Q: What does DFT-PBEsol give for 3C-SiC ((111) biaxial strain, ε = -0.5%)?
A: The volume is 10.2 Å³ per atom.
Measurements on unstrained SiC (F-43m) find a volume of 10.35 Å³/atom (diffraction).

Q: What does DFT-PBEsol give for rhombohedral SbTlF6 (space group R-3)?
A: The harmonic mean of the directional hole effective masses is 2.288 m0, the polycrystalline shear modulus in the Voigt-Reuss-Hill approximation is 1.92 GPa, the isotropic Young's modulus in the Voigt–Reuss–Hill (VRH) scheme is 4.09 GPa, the elastic constant C11 is 3.86 GPa, the elastic constant C12 is -1.34 GPa and the elastic constant C13 is 1.65 GPa.